Computed values

Pt<sub>6</sub>CdAg<sub>3</sub> in Pm, +2.25% (010) biaxial strain / r²SCAN / DOS within ~0.2 eV of E<sub>F</sub> 0.566 states/eV per atom / average in-plane stress (σ<sub>xx</sub> + σ<sub>yy</sub>)/2 (tensile > 0) 6.708 GPa
O1-nickel dioxide, +0.75% strain applied along the [1-100] axis / PET-MAD-S 1.6+D3(BJ) (machine-learned potential) / E(ε) − E(0) 0.588 meV/atom / σ<sub>uniaxial</sub> (tensile > 0) 2.446 GPa
Fe (iron) in Fm-3m, pressure: 7.5 GPa / PET-OMAD-S (machine-learned potential) / mean atomic volume 10 Å^3/atom [expt.: Fe (Fm-3m) at ambient pressure: volume = 11.58 Å³/atom (diffraction)]
Pd<sub>6</sub>CuNiZn<sub>4</sub> in I4/mmm / OFR2 / calculated band-gap energy 0.0 eV
CsRbPdCl<sub>4</sub> in Pmmm / N12 (remark: doubtful) / hole eff. mass (directional harmonic avg.) 5.361 m_e
Pb<sub>7</sub>Si in R3m / GGA-PBEsol / enthalpy of formation 0.4 eV atom⁻¹
LiNaMoO4 in I-4 / BEEF-vdW / lowest ω<sub>opt</sub>(Γ) (< 0 if imaginary) 137.0 cm^-1
Mg<sub>3</sub>HgIr<sub>2</sub>Cu<sub>6</sub> in R3m / PET-MAD-S 1.6 (machine-learned potential) / mean atomic volume 15 Å^3/atom
GaBiIn<sub>2</sub>S<sub>6</sub> in Cm / rVV10 / mean atomic volume 25 Å^3/atom
Zr2InAl in Cmmm / N12-SX / calculated band-gap energy 0.0 eV
CdSrICl<sub>3</sub> in R3m / optB88-vdW / bulk elastic modulus 21 GPa
CuBiO2 in C2/m / MACE-MPA-0 (machine-learned potential) (remark: without LO-TO splitting) / ω<sub>max</sub>(Γ) 603 cm^-1
FeCoSn<sub>3</sub>Si in C2 / PET-OMat-S (machine-learned potential) / bulk elastic modulus 104 GPa
FrPtH<sub>2</sub> in Cmcm / HSE06 / DOS within ~0.4 eV of E<sub>F</sub> 0.153 states/eV per atom / max. Γ phonon freq. (computed cell) 1621 cm^-1
Pd<sub>2</sub>AsTe in P-6m2 / HSE06 / mean atomic volume 19 Å^3/atom
Mg2C3 in Pnnm / GGA-PBEsol (remark: without LO-TO splitting) / ω<sub>max</sub>(Γ) 1743 cm^-1
RuAl<sub>7</sub> in Pmmm / GGA-PBEsol / mean atomic volume 15 Å^3/atom
Ta2NbWRu2 in Cmmm, -3% uniaxial strain along [001] / HSE06 / DOS within ~0.2 eV of E<sub>F</sub> 0.409 states/eV per atom / E(ε) − E(0) 18.71 meV/atom / σ<sub>uniaxial</sub> (tensile > 0) -12.55 GPa
Zn<sub>2</sub>Ge in Fm-3m / r²SCAN / mean atomic volume 18 Å^3/atom
Mg<sub>2</sub>SnGe<sub>2</sub>O<sub>8</sub> in C2/m / GGA-PBEsol / bulk elastic modulus 147 GPa
HfZr<sub>2</sub>Ru<sub>3</sub> in P4/mmm / MS1 / enthalpy of formation -0.8 eV atom⁻¹
BaHgPH in P4/nmm / GGA-PBEsol / mean atomic volume 21 Å^3/atom
Zr3PdAl3Si2 in P-62m / HSE06 / calculated band-gap energy 0.0 eV
CrAl<sub>3</sub> in I4/mmm / GGA-PBEsol / mean atomic volume 14 Å^3/atom